Calculated properties

Q: What does DFT (PBEsol) give for CaCu$_{3}$PdZn$_{2}$ (space group No. 42)?
A: The volume is 14.9 Å³ per atom.

Task: estimate the HSEsol result for the (100) surface of In2AlNAs2 (space group I-4m2) (5.9 Å film).
Answer: ionization energy 5.02 eV

Q: What does rVV10 give for neutral interstitial oxygen ($\mathrm{O_{i}}$) in WMo$_{2}$SnS$_{8}$ (space group No. 156) (36-atom host supercell, chemical potentials taken from the elemental phases)?
A: The formation energy is -0.39 eV.

Task: estimate the DFT-LDA result for Mg$_{4}$IrNiIn$_{2}$ (space group No. 187).
Answer: density of states within about 0.4 eV of the Fermi level 0.492 states/eV per atom

Q: What does HSE06 hybrid DFT give for the (100) La$_{4}$GeSb surface (space group No. 11) (12.2-Å-thick slab)?
A: The theoretical band gap is 0.00 eV.

Task: estimate the EV93 result for carbon incorporated on the silicon sublattice (CSi) (7-fold site) in Fe$_{3}$Al$_{2}$Si$_{3}$ (space group No. 2) (16.7% C doping).
Answer: theoretical widest gap near the Fermi level 0.397 eV and theoretical gap between filled and empty levels 0.397 eV
As measured, undoped Fe3Al2Si3 (P-1) has a band gap of 0.18 eV (polycrystal, Arrhenius plot of resistivity).

Task: estimate the r2SCAN meta-GGA result for the (100) MnPt$_{7}$Ge$_{2}$ surface (space group No. 139) (7.9-Å-thick slab).
Answer: magnetic moment 0.44 μB per atom

Task: estimate the DFT-LDA result for Ca$_{6}$Si$_{2}$NF (space group No. 225).
Answer: bulk modulus 61 GPa